Q: What does r²SCAN give for Mn2As (dimanganese arsenide) (space group F-43m) (remark: doubtful)?
A: The E_f is 0.1 eV per atom.

Task: estimate the PET-OMat-S (machine-learned potential) result for TiNb3MoNi (space group I4/mmm).
Answer: E_f -0.1 eV per atom

Task: estimate the GGA-PBEsol result for TiCo2Al (space group Imm2).
Answer: E_f -0.4 eV per atom
Experiment gives TiCo2Al (Fm-3m) a formation enthalpy of -220 kJ/mol, or -0.57 eV/atom (powder, 298 K, high-temperature direct synthesis calorimetry).

Q: What does LDA give for BiSO (space group I4/mmm) (remark: doubtful: it includes the strain energy of another functional's geometry)?
A: The E_f is -0.9 eV per atom.

Q: What does BEEF-vdW give for HfZrTiNi4P4 (space group Pm) (remark: doubtful: it includes the strain energy of another functional's geometry)?
A: The E_f is -0.9 eV per atom.

Q: What does r²SCAN give for Zr6Sc2Si (space group Immm)?
A: The E_f is -0.1 eV per atom.

Q: What does r²SCAN give for LaCuNiGe2 (space group P4/nmm)?
A: The E_f is -0.7 eV per atom.

Q: What does PET-OMat-S (machine-learned potential) give for Fe2Pd6CuAg (space group Cm)?
A: The E_f is -0.1 eV per atom.

Task: estimate the rev-vdW-DF2 result for RuAg2SOF4 (space group Cm).
Answer: E_f -1.0 eV per atom

Q: What does HSE give for Y4Ru3Ni (space group I4/mmm) (remark: doubtful: it includes the strain energy of another functional's geometry)?
A: The E_f is -0.4 eV per atom.

Task: estimate the HSE result for Zr2NiIr3 (space group R-3m) (remark: doubtful: it includes the strain energy of another functional's geometry).
Answer: E_f -0.8 eV per atom

Q: What does SCAN+rVV10 give for LiGaS2 (lithium thiogallate) (space group I-42d)?
A: The E_f is -1.2 eV per atom.